Computed values

DFT-r2SCAN run on rhombohedral Sn5S2Se2Te (space group R3m), on the lattice of Pb5S2Se2Te (remark: without LO-TO splitting) finished: highest-frequency Γ mode without LO–TO splitting = 206 cm⁻¹
DFT-PBEsol run on rhombohedral InGaB2N4 (space group R3m) (remark: without LO-TO splitting) finished: highest-frequency Γ mode without LO–TO splitting = 1170 cm⁻¹
optPBE-vdW run on hexagonal MnSi2 (manganese disilicide) (space group P6_422) (remark: without LO-TO splitting) finished: highest-frequency Γ mode without LO–TO splitting = 436 cm⁻¹
DFT-PBEsol run on tetragonal NaBaNb2O6 (space group P4/mmm) (remark: without LO-TO splitting) finished: highest-frequency Γ mode without LO–TO splitting = 744 cm⁻¹
DFT-HSE06 run on rhombohedral Ba2CoGa (space group R3m) (remark: without LO-TO splitting) finished: highest-frequency Γ mode without LO–TO splitting = 165 cm⁻¹
DFT-r2SCAN run on monoclinic Cs2Al2P2S (space group C2/m), -2% biaxial strain in the (001) plane (remark: without LO-TO splitting) finished: highest-frequency Γ mode without LO–TO splitting = 461 cm⁻¹
PET-OMAD-S (machine-learned potential) run on InAl3N2As2 (space group P3m1) (remark: without LO-TO splitting) finished: highest-frequency Γ mode without LO–TO splitting = 665 cm⁻¹
PET-OMAD-S (machine-learned potential) run on rhombohedral Al5Bi2AsSb2 (space group R3m) (remark: without LO-TO splitting) finished: highest-frequency Γ mode without LO–TO splitting = 331 cm⁻¹
DFT-HSE06 run on rhombohedral Zr3N2 (space group R-3m), at 1.5 GPa (remark: without LO-TO splitting) finished: highest-frequency Γ mode without LO–TO splitting = 507 cm⁻¹
r2SCAN+D3(BJ) run on TiPtS4 (space group P-3m1) (remark: without LO-TO splitting) finished: highest-frequency Γ mode without LO–TO splitting = 373 cm⁻¹
MACE-MPA-0 (machine-learned potential) run on cubic Ca3InO (space group Pm-3m) (remark: without LO-TO splitting) finished: highest-frequency Γ mode without LO–TO splitting = 250 cm⁻¹
DFT-r2SCAN run on orthorhombic Mg2GeO4 (magnesium orthogermanate) (space group Imma), at 12 GPa (remark: without LO-TO splitting) finished: highest-frequency Γ mode without LO–TO splitting = 856 cm⁻¹ [experimental value: Mg2GeO4 (Fd-3m) at ambient pressure: highest zone-centre phonon = 777 cm⁻¹ (powder, Raman)]
DFT-PBEsol run on YMn2Sn2 (space group I4/mmm) (remark: not the ground state; without LO-TO splitting) finished: highest-frequency Γ mode without LO–TO splitting = 247 cm⁻¹
PET-OMat-S (machine-learned potential) run on cubic MgY2Ag (space group Fm-3m) (remark: without LO-TO splitting) finished: highest-frequency Γ mode without LO–TO splitting = 221 cm⁻¹
PET-OMAD-S (machine-learned potential) run on orthorhombic Al4NP3 (space group Amm2) (remark: without LO-TO splitting) finished: highest-frequency Γ mode without LO–TO splitting = 551 cm⁻¹
DFT-r2SCAN run on ZnCd2C3N6 (space group C2/m), at 16 GPa (remark: without LO-TO splitting) finished: highest-frequency Γ mode without LO–TO splitting = 2154 cm⁻¹
PET-OMat-S (machine-learned potential) run on tetragonal KCs2BP2 (space group I4/mmm) (remark: without LO-TO splitting) finished: highest-frequency Γ mode without LO–TO splitting = 1081 cm⁻¹
DFT-HSE06 run on cubic MgTiPdIn (space group F-43m) (remark: without LO-TO splitting) finished: highest-frequency Γ mode without LO–TO splitting = 258 cm⁻¹
BEEF-vdW run on CsCl-type iron monoaluminide (remark: without LO-TO splitting) finished: highest-frequency Γ mode without LO–TO splitting = 349 cm⁻¹
HSE12 run on MAX-phase Zr2InN, +2% biaxial strain in the (11-20) plane (remark: without LO-TO splitting) finished: highest-frequency Γ mode without LO–TO splitting = 534 cm⁻¹
DFT-PBEsol run on tetragonal Y2SiS (space group P4/mmm), on the lattice of Y2SiSe (remark: without LO-TO splitting) finished: highest-frequency Γ mode without LO–TO splitting = 290 cm⁻¹
DFT-r2SCAN run on monoclinic Li3AsSe3S (space group Cm), on the lattice of Li3SbSe3S (remark: without LO-TO splitting) finished: highest-frequency Γ mode without LO–TO splitting = 373 cm⁻¹
PET-MAD-S 1.6 (machine-learned potential) run on monoclinic Pb4SSe2Te (space group P2/m) (remark: without LO-TO splitting) finished: highest-frequency Γ mode without LO–TO splitting = 156 cm⁻¹
DFT-HSE06 run on rhombohedral InGaPAs (space group R3m), -4.5% biaxial strain in the (0001) plane (remark: without LO-TO splitting) finished: highest-frequency Γ mode without LO–TO splitting = 380 cm⁻¹
SevenNet-0 (machine-learned potential) run on monoclinic Sc2TlO4F (space group C2/m) (remark: without LO-TO splitting) finished: highest-frequency Γ mode without LO–TO splitting = 572 cm⁻¹
DFT-PBEsol run on tetragonal ordered Fe3Sn0.5Ge0.5 (space group P4/mmm) (remark: without LO-TO splitting) finished: highest-frequency Γ mode without LO–TO splitting = 277 cm⁻¹
DFT-PBEsol run on α-gallia, +3% uniaxial strain along [1-100] (remark: without LO-TO splitting) finished: highest-frequency Γ mode without LO–TO splitting = 669 cm⁻¹ [experimental value: Ga2O3 (corundum, R-3c): highest zone-centre phonon = 686.7 cm⁻¹ (film, Raman scattering)]
DFT-r2SCAN run on trigonal Pd3AgCu2 (space group P-3m1) (remark: without LO-TO splitting) finished: highest-frequency Γ mode without LO–TO splitting = 245 cm⁻¹
DFT-PBEsol run on CdBeSeTe (space group Pmm2) (remark: without LO-TO splitting) finished: highest-frequency Γ mode without LO–TO splitting = 463 cm⁻¹
DFT (LDA) run on cubic Ba2TiGeO6 (space group Fm-3m) (remark: without LO-TO splitting) finished: highest-frequency Γ mode without LO–TO splitting = 752 cm⁻¹
DFT-PBEsol run on tetragonal Ag2HgSiS4 (space group I-42m) (remark: without LO-TO splitting) finished: highest-frequency Γ mode without LO–TO splitting = 496 cm⁻¹
vdW-DF3-opt1 run on tetragonal CdCaTe2 (space group P4/mmm) (remark: without LO-TO splitting) finished: highest-frequency Γ mode without LO–TO splitting = 190 cm⁻¹